{"compound": "alpha-CuSCN", "measured": "CuSCN (rhombohedral beta-CuSCN, R3m): smallest direct gap = 3.84 eV (film, UV-vis absorption)", "method": "B3LYP", "computed direct band gap [eV]": 3.91}
{"compound": "chalcopyrite ZnSnP2", "measured": "band gap = 1.45 eV (298 K)", "method": "rev-vdW-DF2", "computed direct band gap [eV]": 0.66}